Simulation summary

Task: estimate the the RPA on formation and cohesion (on PBEsol's orbitals) result for rock-salt CsH.
Answer: energy of formation from the elements within the RPA -0.26 eV/atom and RPA cohesive energy 1.77 eV/atom
Measurements on it find a formation enthalpy of -49.91 kJ/mol and a cohesive energy of 82 kcal/mol (atomization energy per formula unit).

Q: What does the RPA on formation and cohesion (on PBEsol's orbitals) give for hexagonal NbSi2?
A: The energy of formation from the elements within the RPA is -0.53 eV/atom.
Experimentally, it has a formation enthalpy of -138 kJ/mol (298 K).

Task: estimate the the RPA on formation and cohesion (on PBE's orbitals) result for half-Heusler ScPtSb (space group F-43m).
Answer: energy of formation from the elements within the RPA -1.24 eV/atom

Q: What does the RPA on formation and cohesion (on PBEsol's orbitals) give for palmierite-type Sr3V2O8?
A: The energy of formation from the elements within the RPA is -2.99 eV/atom and the RPA cohesive energy is 5.58 eV/atom.

Q: What does the RPA on formation and cohesion (on r2SCAN's orbitals) give for Li8SnSi (space group R3m, rhombohedral) (remark: from white Sn)?
A: The energy of formation from the elements within the RPA is -0.28 eV/atom.

Task: estimate the the RPA on formation and cohesion (on PBEsol's orbitals) result for TiAs2 (space group Pnma, orthorhombic) (remark: from hcp Ti and grey As).
Answer: energy of formation from the elements within the RPA -0.68 eV/atom

Task: estimate the the RPA on formation and cohesion (on PBEsol's orbitals) result for Cu3HgS8 (space group R-3, rhombohedral).
Answer: energy of formation from the elements within the RPA -0.11 eV/atom and RPA cohesive energy 2.74 eV/atom

Task: estimate the the RPA on formation and cohesion (on PBEsol's orbitals) result for Li2ZnSn (space group Fm-3m, cubic) (remark: from white Sn).
Answer: energy of formation from the elements within the RPA -0.28 eV/atom

Q: What does the RPA on formation and cohesion (on PBEsol's orbitals) give for Ni2In3 (space group P-3m1, trigonal) (remark: from fcc In)?
A: The energy of formation from the elements within the RPA is -0.22 eV/atom.
When it is measured, the formation enthalpy is -103.6 kJ/mol (298.15 K, experimental value quoted from Schmid).

Q: What does the RPA on formation and cohesion (on PBEsol's orbitals) give for Zn3Si2S7 (space group P1, triclinic)?
A: The energy of formation from the elements within the RPA is -0.84 eV/atom and the RPA cohesive energy is 3.40 eV/atom.

Task: estimate the the RPA on formation and cohesion (on PBEsol's orbitals) result for Li2YScO4 (space group P2/c).
Answer: energy of formation from the elements within the RPA -3.18 eV/atom and RPA cohesive energy 5.70 eV/atom

Task: estimate the the RPA on formation and cohesion (on PBEsol's orbitals) result for LiBaAs (space group P63/mmc) (remark: from grey As).
Answer: energy of formation from the elements within the RPA -1.15 eV/atom

Task: estimate the the RPA on formation and cohesion (on PBEsol's orbitals) result for CaGeO3 (space group C2/c, monoclinic).
Answer: energy of formation from the elements within the RPA -2.53 eV/atom and RPA cohesive energy 5.01 eV/atom
In experiments on CaGeO3 (triclinic, P-1), the formation enthalpy is -1285.3 kJ/mol (298 K).

Task: estimate the the RPA on formation and cohesion (on PBEsol's orbitals) result for LaYO3 (space group P3m1, trigonal).
Answer: energy of formation from the elements within the RPA -3.65 eV/atom

Q: What does the RPA on formation and cohesion (on PBEsol's orbitals) give for Au2TiAl (space group Fm-3m, cubic) (remark: from hcp Ti)?
A: The energy of formation from the elements within the RPA is -0.47 eV/atom.

Q: What does the RPA on formation and cohesion (on PBEsol's orbitals) give for MoPt3 (space group Pmmn, orthorhombic)?
A: The energy of formation from the elements within the RPA is -0.32 eV/atom.